Within r²SCAN, tetragonal CsAgO [I4/mmm, tetragonal] is found to have a volume per atom of 27 Å³/atom. Measurements on it find a volume of 26.96 Å³/atom (diffraction).
rhombohedral scandium iodide (ScI3) [R-3, rhombohedral] was studied in r2SCAN+rVV10, where its volume per atom equals 38 Å³/atom.
tetragonal Cs2LiVF6 [I4/mmm, tetragonal] was studied in r2SCAN+rVV10, where its volume per atom equals 16 Å³/atom.
rhombohedral Y8P3I8 [R-3m, rhombohedral] was studied in PBE, where its volume per atom equals 35 Å³/atom.
Within r2SCAN+U, monoclinic Na2CuNiO4 [C2/m, monoclinic] is found to have a volume per atom of 10 Å³/atom.
Within r2SCAN+rVV10, orthorhombic Ag2SrSiS4 [I222, orthorhombic] is found to have a volume per atom of 22 Å³/atom.
Within PBE, L12 TiZn3 is found to have a volume per atom of 15 Å³/atom. In experiments on it, the volume is 15.20 Å³/atom (diffraction).
tetragonal rubidium niobate (RbNbO3) [I4/m, tetragonal] was studied in r²SCAN, where its volume per atom equals 27 Å³/atom. In the lab, RbNbO3 (P-1) shows a volume of 17.24 Å³/atom (diffraction).
RhO(OH) [Pmn21] was studied in r²SCAN, where its volume per atom equals 8 Å³/atom.
Ca2Os2O7 [Fd-3m] was studied in HSE06, where its volume per atom equals 12 Å³/atom. Experiment gives Ca2Os2O7 (Imma) a volume of 12.22 Å³/atom (diffraction).
PtBe3 [Pm-3n] was studied in PBE, where its volume per atom equals 10 Å³/atom.
triclinic Ca2FeWO6 [P-1, triclinic] was studied in r2SCAN+U, where its volume per atom equals 12 Å³/atom.
Within PBE, scheelite strontium tungstate is found to have a volume per atom of 15 Å³/atom.
Within r²SCAN, hexagonal LaRh3CuP [P-6m2, hexagonal] is found to have a volume per atom of 16 Å³/atom.
orthorhombic YCo3Ni2 [Cmmm, orthorhombic] was studied in r²SCAN, where its volume per atom equals 14 Å³/atom.
tetragonal Tl2Cd3Se4 [P42/nnm, tetragonal] was studied in r2SCAN+rVV10, where its volume per atom equals 28 Å³/atom.
Within PBE, cubic Pd7Pt [Fm-3m, cubic] is found to have a volume per atom of 15 Å³/atom.
Within r2SCAN+D4, triclinic SiPH4I3 [P1, triclinic] is found to have a volume per atom of 24 Å³/atom.
Within r²SCAN, orthorhombic K2CoMnS4 [Fddd, orthorhombic] is found to have a volume per atom of 24 Å³/atom.
Within r2SCAN+U, orthorhombic LiCrTcO4 [Cmc21, orthorhombic] is found to have a volume per atom of 10 Å³/atom.
Within r²SCAN, orthorhombic Tl2PdSe2 [Pbam, orthorhombic] is found to have a volume per atom of 26 Å³/atom.
Within r2SCAN+U, Cs2Co3O6 [P1] is found to have a volume per atom of 18 Å³/atom.
hexagonal lithium orthoniobate (Li3NbO4) [P63/mmc, hexagonal] was studied in LDA, where its volume per atom equals 10 Å³/atom. In experiments on Li3NbO4 (C2/m), the volume is 9.39 Å³/atom (20 K, diffraction).
Li4Mo3O8 [R3m] was studied in r²SCAN, where its volume per atom equals 9 Å³/atom.